First-principles data

## ordered HfTe₀.₇₅Se₀.₂₅ in C2
r2SCAN results
ΔHf: -0.8 eV/atom

## ordered KMg₀.₅Zn₀.₅As in P4̄m2
HSE06 results
calculated Eg: 1.4 eV

## PtAg₂ in I4/mmm
EAM (force field) results
V/N: 16 Å³ per atom

## ordered PtIn₀.₂₅Ga₀.₇₅Ge in P4̄3m
r2SCAN+SOC results
V/N: 18 Å³ per atom

## InSb2 in P-3m1
PBEsol results
phonon-limited in-plane resistivity ρab at 300 K: 18.56 uOhm cm
phonon contribution to the c-axis resistivity at 300 K: 15.37 uOhm cm
e-ph coupling constant: 1.089
electron mean free path (EMFP) at 300 K: 5.551 nm

## ordered In₀.₅Ga₀.₅F₃ in R3̄
r2SCAN results
remark: without LO-TO splitting
highest phonon wavenumber at q = 0 (without LO–TO splitting): 628 1/cm

## Ga2PSb in P3m1
HSE06 results
calculated Eg: 0.0 eV

## CaLaPtCu in P3m1
PET-OMat-S (machine-learned potential) results
elastic tensor component C44: 20.27 GPa
Hill-averaged Poisson ratio: 0.343
longitudinal sound velocity vl (polycrystalline): 3.488 km/s
aggregate shear-wave velocity VS: 1.707 km/s
ΘD (elastic): 193.8 K

## Rh₂CuAl in Fm3̄m
LDA results
ΔHf: -0.5 eV/atom

## FeSi-type PtAl
PBEsol results
room-temperature resistivity: 24 uOhm cm
observed: resistivity 51 μΩ cm (cubic chiral B20 (FeSi type), single crystal, 300 K, electrical transport)

## TaNi in P4/nmm
PBEsol results
density of states within about 0.2 eV of the Fermi energy: 0.553 states/eV per atom
mean carrier speed at the Fermi energy: 4.455 10⁵ m/s

## Na₂La₄Ta₂S₁₁O in P1, at a pressure of 3 GPa
PBEsol results
V/N: 21 Å³ per atom

## ZB GaAs, ε_biax = +2% in the (110) plane
PBEsol+D3 results
V/N: 23 Å³ per atom
observed: unstrained GaAs (F-43m): volume 22.59 Å³/atom (diffraction)

## V₃RuN in Pm3̄m
r2SCAN results
ΔHf: -0.6 eV/atom

## Pb5SSe3Te in I4mm, -2.25% uniaxial strain along [001]
r2SCAN results
remark: without LO-TO splitting
highest phonon wavenumber at q = 0 (without LO–TO splitting): 198 1/cm

## HfAlSi in Fdd2
PBEsol results
wavenumber of the lowest-lying optical phonon at the Brillouin zone centre (negative if imaginary): 93.55 1/cm

## CsHSe in Ama2
HSE06 results
calculated Eg: 3.8 eV

## ordered Cd₀.₈Zn₀.₂Se₀.₂Te₀.₈ in R3m
mTASK results
calculated Eg: 1.8 eV

## ordered AlAs₀.₂Sb₀.₈ in Imm2, at a pressure of 1 GPa
r2SCAN results
V/N: 28 Å³ per atom

## Li₂PbGeS₃Se in Cm, ε_biax = +2% in the (010) plane
HSE06 results
calculated smallest direct gap: 2.993 eV

## NaRhSe2 in R-3m
rev-vdW-DF2 results
electron band mass: 0.26 m₀

## ZnGa₂Te₄ in R3̄m
rVV10 results
remark: without LO-TO splitting
highest phonon wavenumber at q = 0 (without LO–TO splitting): 229 1/cm

## ordered Cd₀.₅Zn₀.₅Se₀.₂₅Te₀.₇₅ in P3m1
sX-LDA results
calculated smallest direct gap: 0.824 eV

## Hf₂ZrCN₂ in I4/mmm
PET-OMAD-S (machine-learned potential) results
wavenumber of the lowest-lying optical phonon at the Brillouin zone centre (negative if imaginary): 124.4 1/cm

## ordered Sn₀.₂₅Ge₀.₇₅S₀.₅Se₀.₅ in R3m
r2SCAN results
remark: doubtful: it relaxed to a cell whose proportions differ from the given one's by over 8%
bulk elastic modulus: 29 GPa

## Ga₄Al₂Sb₃As₃ in P4̄m2
TASK results
calculated smallest direct gap: 1.080 eV

## HfZrS3Se in Cm
rVV10 results
GH: 23.95 GPa
aggregate Young's modulus Y (VRH): 59.29 GPa
Hill-averaged Poisson ratio: 0.238
hole effective mass (harmonic mean over directions): 0.426 m₀

## TiZr₂N in Immm
LAK results
density of states within about 0.2 eV of the Fermi energy: 0.550 states/eV per atom
mean carrier speed at the Fermi energy: 3.400 10⁵ m/s

## C₂CdN₂S₂ in P2₁/c
HSE06+D3(BJ) results
calculated smallest direct gap: 4.211 eV

## RhAsS in P213
r2SCAN results
wavenumber of the lowest-lying optical phonon at the Brillouin zone centre (negative if imaginary): 146.2 1/cm
⟨ε∞⟩: 16.80
directionally averaged long-wavelength refractive index: 4.099
Δn (ne − no): 0.000

## Au₅GeSb in P4/mmm
LDA results
ΔHf: 0.0 eV/atom

## Rb₂LiRhBr₆ in P3̄m1
r2SCAN results
calculated smallest direct gap: 1.784 eV